- zinc telluride (ZnTe) (P63mc, No. 186), -2% isotropic strain within the (0001) plane: HSE06@PBE calculated E_gap 2.25 eV; vs lab value: unstrained ZnTe (sphalerite, F-43m): band gap 2.2 eV
- W4S3Se5 (Pm), +1.2% shear strain between [010] and [001]: GW (G0W0@PBE) calculated E_gap 1.13 eV
- RuMo2Si6 (P-3m1), at 3 GPa: rSCAN calculated E_gap 0.00 eV
- LaNaO6Ru2 (Amm2, No. 38): GGA-PBEsol calculated E_gap 0.00 eV
- Li2ScTa (Pmm2, No. 25), uniaxial ε_[100] = +1.5%, ε_⊥ = 0: GGA-PBE calculated E_gap 0.00 eV
- Li2Na2OS (R-3m, No. 166): GGA-PBE calculated E_gap 1.75 eV
- C2SiTaTi2 (P-6m2, No. 187), -0.8% uniaxial deformation along [11-20]: r²SCAN calculated E_gap 0.00 eV
- AlO6Y3 (R-3, No. 148): HSE06@PBE calculated E_gap 6.19 eV
- CGa4 (P-43m, No. 215), at 6 gigapascals: r²SCAN calculated E_gap 0.00 eV
- Ge3Si (P3m1, No. 156): GFN1-xTB (tight binding) calculated E_gap 0.19 eV
- AlGaN2 (R3m, No. 160): PBE0@PBE calculated E_gap 4.67 eV
- rubidium auride (RbAu) (Pm-3m, No. 221), -3% isotropic strain within the (001) plane: PBE0 calculated E_gap 0.00 eV
- magnesium oxide (MgO) (P42/mnm, No. 136): r²SCAN calculated E_gap 4.17 eV; vs lab value: MgO (magnesia, Fm-3m): band gap 7.8 eV
- α-tin monosulfide: GW (G0W0@PBE) (remark: doubtful) calculated E_gap 1.03 eV; vs lab value: band gap 1.1 eV (orthorhombic, approximate)
- As2MgSn (R3m, No. 160), -0.75% uniaxial deformation along [11-20]: GGA-PBEsol calculated E_gap 0.00 eV
- O6PbSrTi2 (P4/mmm, No. 123), at 6 gigapascals: LAK calculated E_gap 2.50 eV; vs lab value: Pb0.5Sr0.5TiO3 (alloy): optical gap 3.55 eV (film)
- BaO6SrZr2 (Pmm2, No. 25), -1% uniaxial deformation along [100]: HSE06@PBE calculated E_gap 5.18 eV
- InAlP2 (R3m), +2.4% uniaxial strain along [11-20]: HSE03 calculated E_gap 1.60 eV; vs lab value: Al0.5In0.5P (alloy, F-43m): smallest direct gap 2.61 eV (film, 6e+17 carriers per cm³, p-type cladding layer in laser structure, photoreflectance)
- S3SeTiW (P3m1, No. 156): r²SCAN+rVV10 calculated E_gap 0.00 eV
- ClTeTl, two-dimensional (2D) nanosheet: PBE0@PBE calculated E_gap 2.34 eV
- Al3AsP2 (I-4m2, No. 119): GW (G0W0@PBE) calculated E_gap 2.19 eV
- Ge3Sn (P-3m1, No. 164), +0.8% isotropic strain within the (0001) plane: r²SCAN calculated E_gap 0.00 eV
- indium monotelluride (InTe) (R3m, No. 160), using the InSe cell parameters: GGA-PBEsol calculated E_gap 0.00 eV; vs lab value: unstrained InTe (tetragonal TlSe-type, I4/mcm): band gap 0.4 eV (77 K, scanning tunnelling spectroscopy)
- AlIn3P4 (Pmmm, No. 47): WC calculated E_gap 0.00 eV; vs lab value: AlIn3P4 (alloy, P63mc): band gap 2.05 eV (nanostructure, 300 K, cathodoluminescence)
- HfSSe3Sn, two-dimensional (2D) nanosheet, both in-plane lattice constants changed by -1.5%: GGA-PBE calculated E_gap 0.00 eV
- Ge3Si3N8 (C2), -1% biaxial strain in the (010) plane: HSE06@PBE calculated E_gap 4.31 eV
- CuPt-ordered AsGa2P (R3m, No. 160), +1.5% uniaxial deformation along [11-20]: r²SCAN+D3(BJ) calculated E_gap 1.39 eV; vs lab value: unstrained AsGa2P (alloy, F-43m): band gap 2.0 eV (300 K)
- tin monoxide (SnO) (Cmce, No. 64), input geometry: Cmca, form 1: SCAN calculated E_gap 1.60 eV; vs lab value: SnO (P4/nmm): band gap 0.7 eV
- Ba3O9SnTi2 (P4/mmm, No. 123), -0.5% isotropic strain within the (100) plane: PBE0+D3(BJ)-ATM calculated E_gap 3.95 eV
- CsCl-type RbI (Pm-3m), on the lattice of KI: GW (G0W0@PBE) calculated E_gap 5.46 eV; vs lab value: unstrained RbI (rocksalt, Fm-3m): band gap 6.1 eV
- Ba2TiSnO6 (P4/mmm), -3% biaxial strain in the (001) plane, other dimensions held: revPBE calculated E_gap 2.61 eV
- KCaBi (P4/nmm): HSEsol calculated E_gap 1.44 eV